When SmOBr [R-3m, No. 166] is calculated with SevenNet-l3i5 (machine-learned potential), the ΔE_f is -2.93 eV per atom. Measurements on SmOBr (P4/nmm) find a formation enthalpy of -941.3 kJ/mol (with estimated heat capacities, at 298 K, by Knudsen effusion).

We ran MACE-MPA-0 (machine-learned potential) on Y4Pd3Pt [P4/mmm] and found that its ΔE_f is -0.97 eV per atom.

We ran GGA-PBEsol on ScMn3Ag12 [P4/mmm] (remark: not the ground state) and found that its ΔE_f is 0.14 eV per atom.

We ran HSE on In4AgLiSr2Si2 [Amm2, No. 38] and found that its ΔE_f is -0.33 eV per atom.

When SrAgCl6 [R-3m] is calculated with HSE (remark: doubtful: it includes the strain energy of another functional's geometry), the ΔE_f is -0.89 eV per atom.

We ran RPA@r2SCAN on Co3CeB2 [P6/mmm, No. 191] (remark: doubtful: it includes the strain energy of another functional's geometry) and found that its ΔE_f is -0.39 eV per atom.

When Ti6Sb2O [C2/m] is calculated with r²SCAN, the ΔE_f is -0.92 eV per atom.

When InTlKF7 [Immm, No. 71] (ordered, space group Imm2, 100% unlike pairs) is calculated with r²SCAN, the ΔE_f is -2.58 eV per atom.

When Pd5Co3Ti [Imm2, No. 44] is calculated with GGA-PBEsol, the ΔE_f is -0.17 eV per atom.

We ran PET-OMat-S (machine-learned potential) on TaNbCr4Mo2 [P-4m2] and found that its ΔE_f is 0.08 eV per atom.

When FeTlZn3O6 [R3m, No. 160] is calculated with LDA (remark: doubtful: it includes the strain energy of another functional's geometry), the ΔE_f is -1.48 eV per atom.

We ran GGA-PBEsol on MnCN2 [P63/mmc, No. 194] (remark: not the ground state) and found that its ΔE_f is 0.05 eV per atom.